At the MS-PBEl level, hexagonal In2 P1 Ti6 (space group No. 189) shows a mean atomic volume of 17.7 Å^3/atom.

At the r2SCAN level, tetragonal Cd1 Hf5 (space group No. 123) (+1% uniaxial strain along [100]) shows a mean atomic volume of 22.1 Å^3/atom.

According to PBEsol, cubic F6 W1 Y1 (space group No. 225) has a mean atomic volume of 18.4 Å^3/atom.

According to PBEsol+D3(BJ), rhombohedral ordered Mg0.75Zn0.25S (space group No. 166) has a mean atomic volume of 16.6 Å^3/atom.

At the PET-MAD-S 1.6 (machine-learned potential) level, tetragonal ordered HgS0.75Se0.25 (space group No. 139) shows a mean atomic volume of 21.9 Å^3/atom.

At the HSE06+D3 level, trigonal Hf2 Pt1 S6 (space group No. 164) (+2% uniaxial strain along [11-20]) shows a mean atomic volume of 21.6 Å^3/atom.

According to r2SCAN, hexagonal Au1 Cu5 (space group No. 189) has a mean atomic volume of 12.6 Å^3/atom.

According to PBEsol, trigonal Ba3 S2 Se1 (space group No. 164) has a mean atomic volume of 32.8 Å^3/atom.

According to PET-OMat-S (machine-learned potential), trigonal ordered Li3As0.5P0.5 (space group No. 164) (2 + 2 superlattice) has a mean atomic volume of 15.3 Å^3/atom.

According to r2SCAN, monoclinic Ba4 Cl4 I1 Sb1 (space group No. 8) has a mean atomic volume of 39.0 Å^3/atom.

According to LAK, ScRhCuAl (space group F-43m) has a mean atomic volume of 15.4 Å^3/atom.

According to r2SCAN, monoclinic O6 Sb2 Sn1 (space group No. 15) has a mean atomic volume of 12.8 Å^3/atom.

At the PET-OMat-S (machine-learned potential) level, cubic Ca2 Ni1 Pd1 (space group No. 225) shows a mean atomic volume of 21.1 Å^3/atom.

According to r2SCAN, K4SeS5 (space group Cm) has a mean atomic volume of 27.7 Å^3/atom.

In the lab, unstrained LiPd (Pm-3m) shows a volume of 13.19 Å³/atom (diffraction). At the PET-MAD-S 1.6 (machine-learned potential) level, CsCl-type LiPd (space group No. 221) (+1% biaxial strain in the (111) plane) shows a mean atomic volume of 13.2 Å^3/atom.

At the SevenNet-0 (machine-learned potential) level, cubic Mg6 O8 Ti1 (space group No. 225) shows a mean atomic volume of 10.4 Å^3/atom.

According to r2SCAN, monoclinic S2 Se1 Te1 Zn4 (space group No. 6) (+1.6% uniaxial strain along [100]) has a mean atomic volume of 22.7 Å^3/atom.

According to r2SCAN, tetragonal Ge1 La4 O4 Pb3 (space group No. 107) has a mean atomic volume of 23.5 Å^3/atom.

According to PBEsol, trigonal Ni1 O6 Se1 Sr1 (space group No. 149) has a mean atomic volume of 12.3 Å^3/atom.

At the vdW-DF level, Cs2SnHgBr6 (space group R-3) shows a mean atomic volume of 38.4 Å^3/atom.

According to r2SCAN, tetragonal In1 Mg5 Pd1 (space group No. 123) has a mean atomic volume of 21.1 Å^3/atom.

In experiments on FeS (P4/nmm), the volume is 17.03 Å³/atom (298 K, diffraction). According to vdW-DF-cx, tetragonal FeS (iron monosulfide) (space group No. 129) has a mean atomic volume of 15.5 Å^3/atom.

According to PET-OMat-S (machine-learned potential), monoclinic Cu2 Hg1 S1 Sn1 Te3 (space group No. 8) (at 4.5 GPa) has a mean atomic volume of 26.4 Å^3/atom.

According to GFN1-xTB (tight binding), trigonal As2 Ga3 In1 P2 (space group No. 156) (at 2 GPa) has a mean atomic volume of 22.9 Å^3/atom.